{"compound": "LiTlCl2", "space_group": "Cmcm", "system": "ε_biax = +3% in the (010) plane", "method": "r²SCAN", "computed smallest direct gap [eV]": 4.277}
{"compound": "In2SnBr2I2", "space_group": "C2/m", "method": "HSE06", "computed smallest direct gap [eV]": 1.706}
{"compound": "Cu2ScAlSe4", "space_group": "I-42m", "system": "biaxially strained by +1.5% in the (001) plane, cell otherwise fixed", "method": "HSE06", "computed smallest direct gap [eV]": 2.384, "energy relative to the unstrained cell [meV/atom]": 4.554, "mean in-plane stress, positive in tension [GPa]": 2.030}
{"compound": "LiO", "space_group": "P-6m2", "system": "+1.5% shear strain between [0001] and [11-20]", "method": "r²SCAN0", "computed smallest direct gap [eV]": 5.845, "measured": "unstrained LiO (P63/mmc): optical gap = 3.0 eV (powder, 295 K, UV/Vis diffuse reflectance)"}
{"compound": "Mg3BN3", "space_group": "P63/mmc", "system": "ε_biax = -1% in the (0001) plane", "method": "HSE06", "computed smallest direct gap [eV]": 2.718, "energy relative to the unstrained cell [meV/atom]": 1.922, "mean in-plane stress, positive in tension [GPa]": -2.417}
{"compound": "SrHfO3", "space_group": "R-3c", "method": "SOGGA11-X", "computed smallest direct gap [eV]": 7.966, "measured": "SrHfO3 (Pnma): band gap = 6.1 eV (film, spectroscopic ellipsometry)"}
{"compound": "KLi2F3", "space_group": "I4/mmm", "system": "on the lattice of RbLi2F3", "method": "evGW@r²SCAN", "computed smallest direct gap [eV]": 12.68}
{"compound": "Al2S3", "space_group": "P3m1", "method": "r²SCAN+D3(BJ)", "computed smallest direct gap [eV]": 2.821, "measured": "Al2S3 (α, P61): band gap = 4.1 eV (300 K)"}
{"compound": "CaHgAsCl", "space_group": "R-3m", "method": "HSE06+D3(BJ)", "computed smallest direct gap [eV]": 0.644, "hole mass (harmonic mean over directions) [m_e]": 0.240}
{"compound": "Cr2S3Se", "space_group": "P3m1", "system": "at 6 GPa", "method": "HSE06+D3(BJ)", "computed smallest direct gap [eV]": 0.963}
{"compound": "Pb5SSe4", "space_group": "R3m", "method": "HISS", "computed smallest direct gap [eV]": 2.153, "hole mass (harmonic mean over directions) [m_e]": 0.575}
{"compound": "LaFClI", "space_group": "R3m", "system": "ε_biax = -1.5% in the (0001) plane", "method": "rVV10", "computed smallest direct gap [eV]": 2.643}